DFT results

With PET-OMAD-S (machine-learned potential), we obtain for orthorhombic Cl$_3$KNa$_2$ (space group Immm) (+3% uniaxial strain along [100]) an E$_{strained}$ − E$_{unstrained}$ of 1.934 meV/atom and a uniaxial stress (tension positive) of 0.825 GPa.

Calculations on thortveitite-type scandium disilicate (+2% biaxial strain in the (001) plane) with PBEsol (remark: doubtful) yield a directionally averaged hole effective mass (harmonic mean) of 1.998 m0.

With PET-OMat-S (machine-learned potential), we obtain for NiAs-type BiRh (space group P6$_3$/mmc) an atomic volume of 22 Å3/atom. Experimentally, it has a volume of 20.55 Å³/atom (diffraction).

With HSE06@PBE, we obtain for trigonal ordered InSe$_{0.75}$S$_{0.25}$ (space group P3m1) (+1.5% biaxial strain in the (0001) plane) a calculated direct band gap of 0.797 eV.

With r²SCAN, we obtain for tetragonal ordered Sn$_{0.25}$Si$_{0.75}$ (space group P-4m2) a Hill shear modulus of 52.53 GPa, an isotropic Young's modulus in the Voigt–Reuss–Hill (VRH) scheme of 128.7 GPa, a second-order elastic constant C$_{11}$ of 155.7 GPa, a second-order elastic constant C$_{12}$ of 26.69 GPa and a second-order elastic constant C$_{13}$ of 51.42 GPa.

Calculations on orthorhombic AlCuSb$_2$Zn (space group Pmmm) with PET-MAD-S 1.6 (machine-learned potential) yield a heat of formation of 0.2 eV per atom.

With GFN1-xTB (tight binding), we obtain for W4SSe7 (space group Pm) (-0.5% biaxial strain in the (001) plane) (remark: doubtful) a CBM effective mass of 0.55 m0.

Calculations on cubic LaO$_6$Pb$_2$Ta (space group Fm-3m) with PBEsol yield a heat of formation of -2.2 eV per atom.

With GW (G0W0 from PBE), we obtain for monoclinic barium titanate (space group Pm) a calculated direct band gap of 3.731 eV. As measured, BaTiO3 (tetragonal, P4mm) has a smallest direct gap of 3.13 eV (single crystal, 298 K, from k^2 extrapolation, optical absorption edge).

Calculations on trigonal DyK$_3$O$_8$V$_2$ (space group P-3m1) with PBE+U yield a lattice parameter a of 6.013 angstrom and a cell length c of 7.688 angstrom. Experimentally, DyK3O8V2 (P-3m1) has a = 5.902, c = 7.605 Å (293 K, diffraction).

With SevenNet-l3i5 (machine-learned potential), we obtain for MgZnHf2O6 (space group R3) a lowest ω$_{opt}$(Γ) (< 0 if imaginary) of 90.96 1/cm.

With PET-MAD-S 1.6 (machine-learned potential), we obtain for SiGe (space group P63/mmc) an atomic volume of 18 Å3/atom.